TaVPt4Ni2 (C222) | DFT (PBEsol) | volume: 13.8 Å³/atom
Hf4TiMo (Amm2), at a pressure of 4 GPa | HSE06 hybrid DFT | volume: 19.9 Å³/atom
Ba2UCrO6 (Fm-3m) | MACE-MPA-0 (machine-learned potential) | volume: 14.8 Å³/atom
TiCo3Al5 (Imm2) | DFT (PBEsol) | volume: 14.8 Å³/atom
K3SbO4 (P-43n), -1.5% equibiaxial strain in (001) | PET-OMat-S (machine-learned potential) | volume: 21.0 Å³/atom
Nb2MoS2Se4 (P3m1) | r2SCAN+rVV10 | volume: 21.4 Å³/atom
ordered Al0.625Ga0.375N (C222), +0.75% [100] uniaxial strain | DFT (PBEsol) | volume: 8.8 Å³/atom
ZnTe (zinc telluride) (P63mc), initially P63mc, polymorph 1 | bond-order (force field) | volume: 27.4 Å³/atom; vs experiment: ZnTe (F-43m): volume 28.08 Å³/atom (diffraction)
L10 VRh, at a pressure of 6 GPa | PET-OMAD-S (machine-learned potential) | volume: 12.8 Å³/atom; vs experiment: VRh (P4/mmm) at ambient pressure: volume 13.58 Å³/atom (diffraction)
WPtCu (I4mm) | vdW-DF-cx | volume: 14.1 Å³/atom
MoRu8 (I4/mmm) | GFN1-xTB (tight binding) | volume: 14.6 Å³/atom
In3AlP3As (P3m1), -1.5% biaxial strain in the (0001) plane | PET-MAD-S 1.6+D3(BJ) (machine-learned potential) | volume: 24.1 Å³/atom
AuTlI4 (C2/m) | rev-vdW-DF2 | volume: 39.3 Å³/atom
BeCd6Se7 (R3) | DFT (PBEsol) | volume: 26.0 Å³/atom
Ta2Co2Al (P4/mbm) | r2SCAN meta-GGA | volume: 14.2 Å³/atom
Ag2ZnSc2S5 (Cm) | r2SCAN meta-GGA | volume: 23.2 Å³/atom
Ta2W3Ti2 (R-3m) | EAM (force field) | volume: 16.9 Å³/atom
TiNiCo2 (P4/mmm), at 5 GPa | MACE-MPA-0 (machine-learned potential) | volume: 11.5 Å³/atom
TiMnRhGe (F-43m) | DFT-LDA | volume: 12.6 Å³/atom
NbZn2Sn (P4/mmm) | DFT (PBEsol) | volume: 16.6 Å³/atom
BaIrO2 (Cmcm) | r2SCAN meta-GGA | volume: 17.2 Å³/atom
HfZrTi2S4Se4 (C2/m), at 2 GPa | rVV10 | volume: 21.6 Å³/atom
UAu4Al (F-43m) | HISS | volume: 20.0 Å³/atom
GaBSb2 (P-4m2) | MACE-MPA-0 (machine-learned potential) | volume: 23.6 Å³/atom